DFT results

Crystal  Space group  Case  Functional  Volume [A^3/atom]  lab value
Au3InSc4  R-3m  under 3 GPa pressure  r2SCAN+SOC  19.4  -
CCuNTe  P6_3mc  -  PET-OMat-S (machine-learned potential)  23.8  -
ideal beta-cristobalite GeO2  -  -  LDA  19.9  GeO2 (P42/mnm): volume = 9.21 Å³/atom (diffraction)
orthorhombic InO3Y  -  -  SevenNet-0 (machine-learned potential)  13.4  InO3Y (P63cm): volume = 13.86 Å³/atom (diffraction)
FeIn  Pm-3m  -  r²SCAN  16.2  -
TaNO  I41md  -  PET-OMAD-S (machine-learned potential)  13.0  TaNO (P21/c): volume = 10.76 Å³/atom (diffraction)
GaLiSe4Zn2  I-42m  -  SevenNet-l3i5 (machine-learned potential)  23.7  -
Al4N2PSb  P-4m2  -  LDA  15.7  -
KInO2  P63/mmc  +1% biaxial strain in the (11-20) plane  r²SCAN  14.7  -
Al3CuRh2  P3m1  -  r2SCAN+D3(BJ)-ATM+SOC  13.9  -
Ti6W3Ni2Pd  Immm  -  r²SCAN  14.8  -
Ta2Pb  I4/mmm  -3.6% biaxial strain in the (110) plane  HSE06  18.7  -
SrCoO6Cl  P312  -  r²SCAN  11.6  -
Ti2Si3C5  P3m1  -  OFR2  11.5  -
BiNbO4  Cmc2_1  -  PBEsol  13.7  BiNbO4 (P-1): volume = 13.55 Å³/atom (diffraction)
ordered Cs1.5Na1.5As  R-3m  -  OFR2  39.4  -
OPoSr2  P4/nmm  -  PET-MAD-S 1.6 (machine-learned potential)  27.8  -
PbSb4SnZn2  I-4  -  HISS  31.7  -
beta-N4Si3  -  -  LDA  10.3  volume = 10.40 Å³/atom (295 K, diffraction)
Cl6K2Ti  P-3m1  -  PET-OMat-S (machine-learned potential)  28.5  Cl6K2Ti (Fm-3m): volume = 26.08 Å³/atom (diffraction)
SbSr  Immm  -  vdW-DF3-opt2  38.6  -
CsSe3Sn  P-1  -  PBEsol  34.7  -
In2Ir2Sr  I4/mmm  -  r²SCAN  22.5  -
AgBSSe  Cc  -  vdW-DF3-opt1  19.6  -